DFT results

## Ge<sub>2</sub>SnSiO<sub>8</sub> [Pm, #6], +1% biaxial (001) strain at constant perpendicular cell length
DFT-PBE results
calculated lowest direct band-gap energy E<sub>dir</sub>: 1.506 eV

## Sc<sub>2</sub>GaN<sub>3</sub> [P-3m1, #164]
PBEsol0 results
calculated lowest direct band-gap energy E<sub>dir</sub>: 3.852 eV

## HfZrGe<sub>2</sub>O<sub>8</sub> [C2/m, #12]
WC results
calculated lowest direct band-gap energy E<sub>dir</sub>: 1.137 eV

## Zn6SeTe5 [P3m1]
optB88-vdW results
calculated lowest direct band-gap energy E<sub>dir</sub>: 0.656 eV

## Al<sub>8</sub>P<sub>7</sub>N [R3m, #160]
DFT-PBE results
calculated lowest direct band-gap energy E<sub>dir</sub>: 0.776 eV

## Cd<sub>2</sub>ZnCl<sub>6</sub> [C2/m, #12], under biaxial strain of -0.8% in the (010) plane
GLLB-SC results
calculated lowest direct band-gap energy E<sub>dir</sub>: 6.134 eV

## MgCdSn<sub>2</sub>O<sub>6</sub> [Cm, #8], -2% strain applied along the [100] axis
DFT-PBE results
calculated lowest direct band-gap energy E<sub>dir</sub>: 1.296 eV

## silver orthovanadate [P-1, #2]
DFT-PBEsol results
remark: doubtful: it relaxed to a cell whose proportions differ from the given one's by over 8%
calculated lowest direct band-gap energy E<sub>dir</sub>: 1.103 eV

## Zn<sub>2</sub>NBr, sheet, at the lattice parameters of Zn<sub>2</sub>NCl
WC results
calculated lowest direct band-gap energy E<sub>dir</sub>: 0.556 eV

## Na<sub>2</sub>TaNbO<sub>6</sub> [P4/mmm, #123], -4.5% strain applied along the [100] axis
HSE06@PBE results
calculated lowest direct band-gap energy E<sub>dir</sub>: 3.956 eV

## Sn<sub>3</sub>SiGe<sub>4</sub> [P3m1, #156]
hybrid DFT (HSE06) results
remark: doubtful: the step to a band edge, which was taken from another method's bands, may not hold here
calculated lowest direct band-gap energy E<sub>dir</sub>: 0.487 eV

## YSc<sub>6</sub>N<sub>7</sub> [C2/m, #12], +2% biaxial (010) strain at constant perpendicular cell length
TPSS results
remark: doubtful: the gap is so narrow that the bands may be crossed or inverted
calculated lowest direct band-gap energy E<sub>dir</sub>: 0.789 eV

## MgCd2HgTe4 [Cm]
HSE06@PBE results
calculated lowest direct band-gap energy E<sub>dir</sub>: 1.323 eV

## B1 aluminium nitride, shear strain of +2.4% between the [001] and [110] directions
GW (G₀W₀@PBE) results
calculated lowest direct band-gap energy E<sub>dir</sub>: 6.963 eV
lab value: AlN (F-43m): smallest direct gap = 5.93 eV (film, spectroscopic ellipsometry)

## antifluorite dirubidium telluride
hybrid DFT (HSE06) results
calculated lowest direct band-gap energy E<sub>dir</sub>: 2.804 eV

## BST 50/50 [Pm, #6]
GW (G₀W₀@PBE) results
calculated lowest direct band-gap energy E<sub>dir</sub>: 3.915 eV
lab value: BaSrTi2O6 (alloy, Pm-3m): smallest direct gap = 3.96 eV (film, optical transmittance)

## Hf3ZrSe8 [P2/m], +0.75% biaxial strain in the (100) plane
HSE06@PBE results
calculated lowest direct band-gap energy E<sub>dir</sub>: 1.167 eV

## InGaS<sub>2</sub> [R3m, #160]
DFT (LDA) results
calculated lowest direct band-gap energy E<sub>dir</sub>: 0.718 eV

## GeSn<sub>2</sub>S<sub>3</sub>Se<sub>3</sub>, sheet
HSEsol results
calculated lowest direct band-gap energy E<sub>dir</sub>: 1.870 eV

## SiSe2 [P3121], +1% biaxial strain in the (0001) plane
MS2 results
calculated lowest direct band-gap energy E<sub>dir</sub>: 2.202 eV

## MgCdSe<sub>2</sub> [I-42d, #122]
HSE06@PBE results
calculated lowest direct band-gap energy E<sub>dir</sub>: 2.444 eV

## PbZnO<sub>2</sub> [Pmma, #51]
hybrid DFT (HSE06) results
calculated lowest direct band-gap energy E<sub>dir</sub>: 2.069 eV

## TiSn<sub>3</sub>S<sub>7</sub>Se [P3m1, #156]
LAK results
calculated lowest direct band-gap energy E<sub>dir</sub>: 0.681 eV

## lanthanum dititanate [Cmc2<sub>1</sub>, #36], shear strain of +4.5% between the [001] and [100] directions
LAK results
calculated lowest direct band-gap energy E<sub>dir</sub>: 3.632 eV
lab value: unstrained La2Ti2O7 (P21): optical gap = 4.0 eV